Computed values

F6MgMnRb2 [P4/mmm] (+1.5% biaxial strain in the (001) plane, other dimensions held) was studied in PBEsol (remark: not the ground state), where its maximum atom-resolved spin moment equals 4.129 μ_B, its total energy per atom referenced to zero strain equals 2.992 meV atom⁻¹ and its average in-plane stress (tensile positive) equals 2.271 GPa.
Within PBEsol, HgNaSe [C2/m] is found to have an E_form of -0.6 eV/atom.
Cr2S6Ti [C2/m] (+0.75% uniaxial strain along [010]) was studied in rVV10, where its electronic density of states near the Fermi level (within about 0.2 eV) equals 0.474 states/eV per atom, its DOS spin polarization near EF equals 66.64 %, its maximum atom-resolved spin moment equals 2.273 μ_B, its total energy per atom referenced to zero strain equals 0.315 meV atom⁻¹ and its applied uniaxial stress (σ > 0 for tension) equals 0.818 GPa.
Within HSE06, Fe4HfZr [F-43m] (-1% uniaxial strain along [001]) is found to have an electronic density of states near the Fermi level (within about 0.2 eV) of 0.381 states/eV per atom, a DOS spin polarization near EF of 20.32 % and a maximum atom-resolved spin moment of 2.756 μ_B.
Within HSE06, AsB8P6Sb [Amm2] (-1.2% uniaxial strain along [001]) is found to have a unit cell dimension a of 6.574 Å, a b lattice parameter of 6.574 Å, a c-axis length of 9.152 Å, a crystallographic density Dx of 3.938 g/cm^3, an avg. NN distance rNN of 1.968 Å and a shortest bond length from Sb to its first coordination sphere of 2.176 Å.
Within r2SCAN, CV2 [P-3m1] (+2% biaxial strain in the (11-20) plane, other dimensions held) (remark: doubtful: the average over energy may be far from the value at the Fermi level itself, and can even change the other way) is found to have an electronic density of states near the Fermi level (within about 0.2 eV) of 0.421 states/eV per atom.
Within r2SCAN, SiSn [P3m1] (-0.75% biaxial strain in the (0001) plane) is found to have a (0001) out-of-plane strain of 0.296 %.
Within MACE-MPA-0 (machine-learned potential), As2Na2Th [P-3m1] (remark: without LO-TO splitting) is found to have an ω_max(Γ) of 191 cm-1.
Within HISS, CH6BF4N3 [R3m] is found to have a calculated electronic band gap of 8.3 eV. Experimentally, it has an optical gap of 6.42 eV (UV transmission cut-off edge).
Within r2SCAN, Li7Ni2 [P-31m] (on the lattice of Li7Au2) is found to have an avg. NN distance rNN of 2.610 Å and a mean Ni-site bond distance (CN = 12) of 2.764 Å.
CrIr3 [Cmcm] was studied in PBEsol, where its E_form equals -0.2 eV/atom.
BiCr7O12 [C2/m] was studied in r2SCAN, where its maximum atom-resolved spin moment equals 3.120 μ_B.